{"formula": "TiIr5", "sg": "Cmmm", "xc": "DFT-PBEsol", "volume per atom [Å3/atom]": 14.1}
{"formula": "Ba2 Bi1 O1 Sb1 Sr2", "sg": "Cm", "case": "2 + 2 superlattice", "xc": "DFT-PBEsol", "volume per atom [Å3/atom]": 33.2}
{"formula": "Ta4ReWMnCr", "sg": "Pmm2", "case": "1 + 1 superlattice", "xc": "r2SCAN+rVV10", "volume per atom [Å3/atom]": 15.4}
{"formula": "Os2 Y1", "sg": "Fd-3m", "xc": "DFT-r2SCAN", "volume per atom [Å3/atom]": 17.9}
{"formula": "Bi1 Sb1 Ta2 Zr4", "sg": "P4/mmm", "case": "2 + 2 superlattice", "xc": "OFR2", "volume per atom [Å3/atom]": 21.1}
{"formula": "ordered WSi0.5Ge1.5", "sg": "Amm2", "xc": "DFT-HSE06", "volume per atom [Å3/atom]": 14.5}
{"formula": "AlB2-type TaB2", "sg": "P6/mmm", "xc": "DFT-r2SCAN", "volume per atom [Å3/atom]": 9.1, "experiment": "volume = 8.90 Å³/atom (diffraction)"}
{"formula": "ordered Hf0.5Ti0.5S2", "sg": "P-6m2", "case": "1 + 1 superlattice", "xc": "r2SCAN+D3(BJ)", "volume per atom [Å3/atom]": 20.7}
{"formula": "C1 Cr1 Hf1 N1", "sg": "Pmma", "case": "2 + 2 superlattice", "xc": "DFT-PBEsol", "volume per atom [Å3/atom]": 10.4}
{"formula": "FeNiZn4Ag2", "sg": "P4/mmm", "xc": "DFT-PBEsol", "volume per atom [Å3/atom]": 13.5}
{"formula": "Y4AgAuMg2", "sg": "P4/mmm", "case": "1 + 1 superlattice", "xc": "DFT-r2SCAN", "volume per atom [Å3/atom]": 25.1}
{"formula": "S1 Se1 Ta1", "sg": "P3m1", "case": "3 + 3 superlattice", "xc": "r2SCAN+D3(BJ)", "volume per atom [Å3/atom]": 20.7}
{"formula": "Mo3 Si2 V3", "sg": "R32", "case": "1 + 1 superlattice", "xc": "DFT-PBEsol", "volume per atom [Å3/atom]": 13.4}
{"formula": "LiNaTa2Se6", "sg": "Amm2", "xc": "DFT-r2SCAN", "volume per atom [Å3/atom]": 34.5}
{"formula": "Au1 Cs1 Te1", "sg": "Cmcm", "xc": "DFT-r2SCAN", "volume per atom [Å3/atom]": 43.3, "experiment": "Au1 Cs1 Te1 (Pmma): volume = 39.55 Å³/atom (diffraction)"}
{"formula": "Fe1 Rh3", "sg": "P63/mmc", "xc": "MACE-MPA-0 (machine-learned potential)", "volume per atom [Å3/atom]": 13.8}
{"formula": "BaSrCaMg", "sg": "Pm", "case": "2 + 2 superlattice", "xc": "OFR2", "volume per atom [Å3/atom]": 43.7}
{"formula": "Al3 Cu1 Ti2", "sg": "P-6m2", "xc": "OFR2", "volume per atom [Å3/atom]": 15.0}
{"formula": "CaCu2Sn2", "sg": "C2/m", "xc": "HSE12s", "volume per atom [Å3/atom]": 21.6}
{"formula": "La1 Lu1 O3", "sg": "P2/c", "case": "2 + 2 superlattice", "xc": "DFT-r2SCAN", "volume per atom [Å3/atom]": 14.5}
{"formula": "Se1 Te2 Ti3", "sg": "R32", "xc": "PET-MAD-S 1.6 (machine-learned potential)", "volume per atom [Å3/atom]": 19.9}
{"formula": "Co2 Ru1 W1", "sg": "Pmm2", "case": "1 + 1 superlattice", "xc": "PET-OMat-S (machine-learned potential)", "volume per atom [Å3/atom]": 12.6}
{"formula": "Ge1 Pt1 Sn2 Sr1", "sg": "I4mm", "xc": "DFT-PBEsol", "volume per atom [Å3/atom]": 23.7}
{"formula": "Cu1 Mo1 Ti1", "sg": "P4/nmm", "xc": "DFT-PBEsol", "volume per atom [Å3/atom]": 14.2}
{"formula": "Al1 Ga1 Ni2 Sn1", "sg": "P2/m", "case": "1 + 1 superlattice", "xc": "HSE12s", "volume per atom [Å3/atom]": 14.8}
{"formula": "Al1 Sc1 Te3", "sg": "Pmm2", "case": "2 + 2 superlattice", "xc": "DFT-r2SCAN", "volume per atom [Å3/atom]": 39.0}
{"formula": "Al1 V4 W1", "sg": "F-43m", "xc": "MACE-MPA-0 (machine-learned potential)", "volume per atom [Å3/atom]": 14.3}
{"formula": "Ca1 Sb2 Ti1", "sg": "R-3m", "xc": "DFT-PBEsol", "volume per atom [Å3/atom]": 25.3}
{"formula": "Cr1 Ga2 Ru2", "sg": "I4/mmm", "xc": "DFT-r2SCAN", "volume per atom [Å3/atom]": 13.7}
{"formula": "Mo1 N1 Nb1", "sg": "P4/nmm", "xc": "PET-OMat-S (machine-learned potential)", "volume per atom [Å3/atom]": 12.7}
{"formula": "Fe1 Ni1 Ta3", "sg": "Cmme", "case": "2 + 2 superlattice", "xc": "DFT-r2SCAN", "volume per atom [Å3/atom]": 15.3}
{"formula": "Ag2 Cd1 Pd1 Y4", "sg": "P4/mmm", "case": "1 + 1 superlattice", "xc": "PET-OMAD-S (machine-learned potential)", "volume per atom [Å3/atom]": 22.8}